Simulation summary

formula, space group, case, theory, remark, result, experiment
Sr2OTe, R-3m, -, LDA, -, computed band gap E_g 0.7 eV, -
RbCl3, I4/mmm, -, PBEsol, -, mean atomic volume 26 Å³ per atom, -
Ga3AlIn2N6, P31m, "+3% [1-100] uniaxial strain, lateral dimensions fixed", PET-OMat-S+D3(BJ) (machine-learned potential), -, energy difference ΔE with respect to the unstrained lattice 9.624 meV atom⁻¹; stress along the uniaxial loading direction (positive for tension) 7.887 GPa, -
CuPt-ordered InAs0.5Sb0.5, R3m, -, MS2, -, computed band gap E_g 0.0 eV, "InAs0.5Sb0.5 (alloy, zinc blende, F-43m): band gap = 0.11 eV (film, 5 K, magneto-infrared transmission)"
hexagonal-diamond Ge, P6_3/mmc, -, PBEsol, doubtful, G_VRH 46.25 GPa; Young's modulus (Voigt–Reuss–Hill average) 112.9 GPa; single-crystal elastic constant C11 141.4 GPa; single-crystal elastic constant C12 39.65 GPa; single-crystal elastic constant C13 25.57 GPa; single-crystal elastic constant C33 142.7 GPa, "Ge (Fd-3m): shear modulus = 54.8 GPa, Young's modulus = 131.6 GPa (isotropic aggregate from single-crystal data)"
LaPd2In, P6_3/mmc, under 4 GPa, LDA, "doubtful: the average over energy may be far from the value at the Fermi level itself, and can even change the other way", density of states within about 0.2 eV of the Fermi energy 0.523 states/eV per atom, -
ordered In0.8Ga0.2P, Cm, -3% (010) biaxial strain, PET-OMat-S+D3(BJ) (machine-learned potential), -, mean atomic volume 23 Å³ per atom, -
3R-MoSe2, -, +0.75% (0001) biaxial strain, GFN1-xTB (tight binding), doubtful: it relaxed to a cell whose proportions differ from the given one's by over 8%, electron band mass 0.92 m₀, "MoSe2 (1H monolayer, P63/mmc): electron mass = 0.8 m_e (monolayer, temperature dependence of Shubnikov-de Haas oscillation amplitude)"
cubic SrSnO3, Pm-3m, at 4 GPa, r2SCAN, doubtful, directionally averaged hole effective mass (harmonic mean) 1.006 m₀, -
ordered Al0.5In0.5P, P3m1, -, LDA, doubtful: it includes the strain energy of another functional's geometry, enthalpy of formation -0.2 eV/atom, -
willemite-II Si3N4, I-43d, -, HSE06@PBE, -, computed band gap E_g 5.5 eV, Si3N4 (amorphous): band gap = 5.0 eV (stoichiometric)
Fe4Ni, Fmmm, +1% (001) biaxial strain, PBEsol, -, longest Fe–X distance (X = first-shell neighbor) 2.437 Å; (001) out-of-plane strain -0.781 %, -
ordered Sn0.625Ge0.375, Cm, "ε_[010] = +1%, uniaxial", r2SCAN, -, longest Sn–X distance (X = first-shell neighbor) 2.840 Å; avg. transverse strain ε_T -0.224 %, -
AlSiGeTaO8, I-4m2, +0.5% (001) biaxial strain, GLLB-SC, -, electron band mass 1.25 m₀, -
ordered AlTe0.25Se0.5S0.25, P3m1, "[1-100], [0001] shear strain component = +0.75%", PBE+D3(BJ), without LO-TO splitting, highest optical phonon frequency at Γ 462 cm⁻¹, -
B5P3As2, R3m, -, PBEsol, -, directionally averaged hole effective mass (harmonic mean) 0.261 m₀; G_VRH 146.9 GPa; Young's modulus (Voigt–Reuss–Hill average) 336.2 GPa; single-crystal elastic constant C11 366.8 GPa; single-crystal elastic constant C12 61.27 GPa, -
HfZrTiN3, P3m1, +1.5% (0001) biaxial strain, PET-OMAD-S (machine-learned potential), -, mean atomic volume 11 Å³ per atom, -
MgCoO2, Pmmm, -, LDA, -, mean atomic volume 9 Å³ per atom, -
Mo5B2Si, I4/mcm, at 5 GPa, PBEsol, -, mean atomic volume 12 Å³ per atom, Mo5B2Si (I4/mcm) at ambient pressure: volume = 12.46 Å³/atom (diffraction)
ordered Zr1.5Ti1.5CN2, Cm, "ε_[010] = +2%, uniaxial", r2SCAN, -, longest C–X distance (X = first-shell neighbor) 2.314 Å; avg. transverse strain ε_T -0.437 %, -
rhombohedral AlBiO3, R3c, -, MACE-MPA-0 (machine-learned potential), -, mean atomic volume 12 Å³ per atom, -
ThP2, P4/nmm, on the lattice of ThAs2, BLYP, -, density of states within about 0.2 eV of the Fermi energy 0.409 states/eV per atom, -
cubic SrNbO3, -, -, PBEsol, -, mean atomic volume 13 Å³ per atom, SrNbO3 (Pnma): volume = 13.07 Å³/atom (diffraction)
CdZnCl4, -, "sheet, +1% biaxial strain in its plane", PBEsol+SOC, -, computed band gap E_g 3.9 eV, -